At the r2SCANh+D4 level, Ga$_3$P$_2$As in Imm2 shows a calculated lowest direct bandgap of 2.425 eV.
According to DFT-PBEsol, ordered Sn$_{0.1}$Si$_{0.4}$Ge$_{0.5}$ in Cm (-2% uniaxial strain along [001]) has a calculated lowest direct bandgap of 0.445 eV.
At the DFT-PBE level, W2TeO9 in Cmmm (at 5 GPa) shows a calculated lowest direct bandgap of 1.420 eV.
According to DFT (LDA), SnPbO$_2$ in Cmc2$_1$ has a calculated lowest direct bandgap of 1.628 eV.
According to DFT-r2SCAN, ordered Mg$_{0.75}$Zn$_{0.25}$O in Cmmm (+2.4% biaxial strain in the (001) plane) has a calculated lowest direct bandgap of 3.929 eV.
According to HSE06@PBE, Ca$_4$CTeI$_2$ in C2/m has a calculated lowest direct bandgap of 1.832 eV.
At the PBE0@PBE level, KLaSn$_2$O$_6$ in Fm$\bar{3}$m shows a calculated lowest direct bandgap of 4.023 eV.
At the DFT-HSE06 level, cubic potassium tantalum oxide shows a calculated lowest direct bandgap of 4.167 eV. When KTaO3 (Pm-3m) is measured, the smallest direct gap is 4.35 eV (single crystal, spectroscopic ellipsometry).
According to HSE06@PBE, CaCdF$_4$ in P4/mmm (on the lattice of CaMgF4) has a calculated lowest direct bandgap of 6.839 eV.
At the DFT-PBE level, BaMg2S3 in Cmcm shows a calculated lowest direct bandgap of 2.801 eV.
At the HSE06@PBE level, ordered HfS$_{1.2}$Se$_{0.8}$ in P3m1 shows a calculated lowest direct bandgap of 1.902 eV.
At the HSE06@PBE level, SnGe3SSe3 in Pm (+1.5% uniaxial strain along [001]) shows a calculated lowest direct bandgap of 1.328 eV.